compound, symmetry, case, theory, remark, result, experiment
CuAgBr2, R3m, -, PET-OMat-S (machine-learned potential), -, volume 27 Å³/atom, -
Ba2 Cu2 La1 O7 Tl1, "Pmm2, orthorhombic", -, MACE-MPA-0 (machine-learned potential), -, formation energy -2.0 eV/atom, -
hafnium niobium molybdenum carbide Hf2Nb2MoC5, "R-3m, rhombohedral", -, DFT-LDA, -, volume 11 Å³/atom, -
gold aluminum lead oxide Au2AlPbO4, "P-6m2, hexagonal", "+3% biaxial strain parallel to (0001), zero out-of-plane strain", PET-OMat-S (machine-learned potential), -, "energy relative to the unstrained cell 14.22 meV/atom; mean in-plane stress, positive in tension 5.012 GPa", -
ordered InP0.5As0.5, "P-4m2, tetragonal", "+2.4% biaxial strain parallel to (001), zero out-of-plane strain", GFN1-xTB (tight binding), without LO-TO splitting, highest zone-center phonon frequency 301 cm-1, -
nickel oxide NiO, "R-3m, rhombohedral", -, CHGNet 0.3.0 (machine-learned potential), -, volume 9 Å³/atom, NiO (Fm-3m): volume 9.12 Å³/atom (diffraction)
L12 Ni3Ge, -, -, DFT (PBEsol), -, mean Fermi velocity 1.640 10⁵ m/s, -
intermetallic PdCo3, "R-3m, rhombohedral", -, r2SCAN meta-GGA, -, computed band gap 0.0 eV, -
silver gold oxide AgAu3O2, "R-3m, rhombohedral", -, rSCAN, -, computed smallest direct gap 1.358 eV, -
tungsten sulfide WS3, "Pm-3m, cubic", "+2.4% biaxial strain parallel to (111), zero out-of-plane strain", GFN1-xTB (tight binding), -, lowest optical phonon at the zone centre (negative if imaginary) -72.47 cm⁻¹, -
yttrium gallium aluminum nitride YGaAl2N4, "C2/m, monoclinic", -0.5% [100] uniaxial strain, r2SCAN meta-GGA, -, computed band gap 2.4 eV, -
bismuth telluride BiTe, "Fm-3m, cubic", (110)-plane biaxial strain: +1.5%, DFT-LDA, without LO-TO splitting, highest zone-center phonon frequency 108 cm-1, "BiTe (P-3m1): highest zone-centre phonon 128 cm⁻¹ (film, Raman at room temperature)"
Au, "Fm-3m, cubic", pressure: 2.5 GPa, MACE-MPA-0 (machine-learned potential), -, volume 18 Å³/atom, "Au (Fm-3m) at ambient pressure: volume 16.88 Å³/atom (293 K, diffraction)"
As1 Ga3 N2, "P3m1, trigonal", -, PET-MAD-S 1.6 (machine-learned potential), -, volume 15 Å³/atom, -
vanadium tungsten tantalum carbide V2WTa2C5, "R-3m, rhombohedral", -, DFT (PBEsol), -, density 11.77 g/cm³; mean distance to the nearest neighbour 2.141 Å; lattice constant a 3.054 Å; lattice constant c 37.08 Å; mean distance from the Ta site to its 6 nearest neighbours 2.192 Å, -
ordered In0.75Al0.25Bi, "P3m1, trigonal", -, MACE-MPA-0+D3(BJ) (machine-learned potential), -, lowest optical phonon at the zone centre (negative if imaginary) 17.41 cm⁻¹, -
barium tin titanium oxide Ba2SnTiO6, "P4mm, tetragonal", shear strain of +1.5% between the [001] and [100] directions, HSE03, -, computed band gap 3.8 eV, -
intermetallic LiRhSc2, "Fm-3m, cubic", -, SevenNet-0 (machine-learned potential), -, formation energy -0.6 eV/atom, -
Br1 Cs3 I2, "I4/mmm, tetragonal", -, DFT (PBEsol), -, volume 53 Å³/atom, -
Ta2V3MoC6, P3m1, -, PET-OMAD-S (machine-learned potential), -, elastic constant C44 200.5 GPa, -
Al3 As2 P1, "Imm2, orthorhombic", pressure: 6 GPa, revPBE+D3(BJ), without LO-TO splitting, highest zone-center phonon frequency 482 cm-1, -
AuAg3In, R3m, +1.5% biaxial strain in the (0001) plane, PET-OMAD-S (machine-learned potential), -, volume 18 Å³/atom, -
Mo1 O6 Se1, "P4/mmm, tetragonal", -, PET-MAD-S 1.6 (machine-learned potential), without LO-TO splitting, highest zone-center phonon frequency 802 cm-1, -
In5Al3N4P4, P3m1, +2% biaxial strain in the (0001) plane, PET-OMAD-S+D3(BJ) (machine-learned potential), -, "energy relative to the unstrained cell 6.680 meV/atom; mean in-plane stress, positive in tension 2.957 GPa", -
inverse spinel Cd2SnO4, "Imma, orthorhombic", -, HSE06@PBE, -, computed band gap 1.7 eV, -
intermetallic PdIn3, "Immm, orthorhombic", -, DFT (PBEsol), -, computed band gap 0.0 eV, -
strontium gallium niobium oxide Sr3GaNbO7, "I4mm, tetragonal", (001)-plane biaxial strain: -2%, DFT (PBEsol), -, lattice constant a 3.845 Å; lattice constant c 21.50 Å; density 5.616 g/cm³; mean distance to the nearest neighbour 2.079 Å; shortest distance from Ga to its first shell of neighbours 1.922 Å; longest distance from Ga to its first shell of neighbours 1.943 Å, -
tungsten molybdenum oxide WMoO5, "C2/m, monoclinic", "ordering with C2/m symmetry, 71% of pairs unlike", PET-OMat-S (machine-learned potential), -, energy relative to the Amm2 order 6.409 meV/atom, -
zinc iron aluminum oxide ZnFe2Al2O7, "C2/c, monoclinic", -, PBE+U, -, largest spin moment on one atom 4.260 μB, -
calcite-type GaBO3, -, (0001)-plane biaxial strain: -3%, PBE0@PBE, -, computed band gap 6.8 eV, -
hafnium nickel silicide HfNi2Si2, "I4/mmm, tetragonal", -1% [001] uniaxial strain, MACE-MPA-0 (machine-learned potential), -, volume 14 Å³/atom, -
zirconium molybdenum nitride ZrMoN2, "P-6m2, hexagonal", "+2% biaxial strain parallel to (10-10), zero out-of-plane strain", r2SCAN meta-GGA, -, mean distance to the nearest neighbour 2.204 Å; shortest distance from Mo to its first shell of neighbours 2.153 Å; longest distance from Mo to its first shell of neighbours 2.172 Å, -